Au2Zr (space group I4/mmm, no. 139) | r2SCAN | volume per atom: 18.8 Å³ per atom
ordered Ba0.2Sr0.8O (space group C2/m, no. 12) | r2SCAN | volume per atom: 18.0 Å³ per atom
In2Ca2O5 (space group Pnma, no. 62) | HSE06 | volume per atom: 14.2 Å³ per atom
SnAgCe (space group P6_3mc, no. 186) | r2SCAN | volume per atom: 25.9 Å³ per atom
NaCl-type ZrAs, no spin | r²SCAN+rVV10 | volume per atom: 20.2 Å³ per atom [lab value: ZrAs (P63/mmc): volume 20.16 Å³/atom (diffraction)]
Y6Te5Se (space group C2/m, no. 12) | r2SCAN | volume per atom: 28.6 Å³ per atom
Ce2Mn3Cu9As7 (space group P-6) | r2SCAN | volume per atom: 16.1 Å³ per atom [lab value: volume 16.21 Å³/atom (173 K, diffraction)]
Mo40B24S (space group P422, no. 89), no spin | r2SCAN | volume per atom: 11.8 Å³ per atom